First-principles data

DFT (PBEsol) run on Ta₂NiAl₃ (P6₃/mmc, no. 194), at p = 10 GPa finished: intrinsic resistivity at 300 K = 13.8 μΩ·cm
DFT (PBEsol) run on SrSn (Cmcm, no. 63) finished: intrinsic resistivity at 300 K = 42.2 μΩ·cm
r2SCAN meta-GGA run on TaAuCu (P-6m2) finished: intrinsic resistivity at 300 K = 15.3 μΩ·cm
DFT (PBEsol) run on Zr₆CuAg (Pm-3, no. 200) finished: intrinsic resistivity at 300 K = 72.2 μΩ·cm
r2SCAN meta-GGA run on Hf2Zr3NbN6 (P-62m) finished: intrinsic resistivity at 300 K = 24.1 μΩ·cm
DFT (PBEsol) run on Zr₄C₃O (Cmmm, no. 65), lattice parameters set to Ti₄C₃O values finished: intrinsic resistivity at 300 K = 8.8 μΩ·cm
r2SCAN meta-GGA run on CaNi2Si (R-3m) finished: intrinsic resistivity at 300 K = 9.9 μΩ·cm
DFT (PBEsol) run on Ti₃Cu (Pm-3n, no. 223) finished: intrinsic resistivity at 300 K = 51.7 μΩ·cm
r2SCAN meta-GGA run on MgScCuZn (F-43m, no. 216) finished: intrinsic resistivity at 300 K = 14.7 μΩ·cm
r2SCAN meta-GGA run on TiNiSi (C2/m) finished: intrinsic resistivity at 300 K = 42.2 μΩ·cm
DFT (PBEsol) run on BaZn₄GeSi₂ (P4/mmm, no. 123) finished: intrinsic resistivity at 300 K = 29.8 μΩ·cm
DFT (PBEsol) run on Pd4AuCu (P4/mmm) finished: intrinsic resistivity at 300 K = 7.8 μΩ·cm
r2SCAN meta-GGA run on Y₄RuCu₃ (P4/mmm, no. 123) finished: intrinsic resistivity at 300 K = 22.9 μΩ·cm
DFT (PBEsol) run on Ti₂VNi (P4/mmm, no. 123) finished: intrinsic resistivity at 300 K = 32.0 μΩ·cm
DFT (PBEsol) run on Ir3In (I4/mmm) finished: intrinsic resistivity at 300 K = 36.7 μΩ·cm
DFT (PBEsol) run on La₂PtAgZn₄ (Amm2, no. 38) finished: intrinsic resistivity at 300 K = 45.8 μΩ·cm
r2SCAN meta-GGA run on Ti2CuB2 (P4/mbm) finished: intrinsic resistivity at 300 K = 44.4 μΩ·cm
DFT (PBEsol) run on CaIrB (P-6m2) finished: intrinsic resistivity at 300 K = 13.2 μΩ·cm
r2SCAN meta-GGA run on AgLaPt (P4/nmm, no. 129), lattice parameters set to MgLaPt values finished: intrinsic resistivity at 300 K = 18.9 μΩ·cm
DFT (PBEsol) run on Ni₃In (I4/mmm, no. 139) finished: intrinsic resistivity at 300 K = 9.1 μΩ·cm [measured: Ni3In (P63/mmc): resistivity = 142 μΩ cm (film, 20 nm, in the basal plane, 300 K)]
r2SCAN meta-GGA run on ScHfIr₂ (Cmmm, no. 65) finished: intrinsic resistivity at 300 K = 14.4 μΩ·cm
r2SCAN meta-GGA run on CaYCdAg (F-43m, no. 216) finished: intrinsic resistivity at 300 K = 19.9 μΩ·cm
r2SCAN meta-GGA run on RhAl₅ (I4/mcm, no. 140) finished: intrinsic resistivity at 300 K = 43.6 μΩ·cm
r2SCAN meta-GGA run on Sr₂MgCu (P4mm, no. 99), lattice parameters set to Sr₂MgAg values finished: intrinsic resistivity at 300 K = 24.0 μΩ·cm